Simulation summary

1. LiU6Be2 (P6/mmm, no. 191): DFT (r2SCAN) volume 15.9 Å³ per atom
2. AlF3 (P6_322, no. 182): DFT (r2SCAN) volume 9.7 Å³ per atom [lab value: AlF3 (R-3c): volume 10.92 Å³/atom (diffraction)]
3. CaMg2FeH8 (P-3m1, no. 164): DFT (r2SCAN) volume 8.7 Å³ per atom
4. LiMgCl3 (R-3, no. 148): r²SCAN0 volume 19.9 Å³ per atom
5. AgCoP2Se6 (P-31c, no. 163): r²SCAN+rVV10 volume 22.6 Å³ per atom
6. KInTe2 (I4/mcm, no. 140): HSEsol volume 33.5 Å³ per atom [lab value: volume 33.78 Å³/atom (296 K, diffraction)]
7. half-Heusler TaPtGa: DFT (r2SCAN) volume 18.2 Å³ per atom
8. KLi2Sb (R-3m, no. 166): DFT (r2SCAN) volume 27.9 Å³ per atom
9. half-Heusler ZrPtPb: DFT-PBE volume 22.9 Å³ per atom
10. BaCuFeS3 (C2/m, no. 12): DFT (r2SCAN) volume 22.2 Å³ per atom
11. NaBiO2 (Fdd2, no. 43): r²SCAN+rVV10 volume 15.0 Å³ per atom [lab value: NaBiO2 (C2/c): volume 15.60 Å³/atom (diffraction)]
12. Cs3Au3SbP (R3m, no. 160): hybrid DFT (HSE06) volume 36.4 Å³ per atom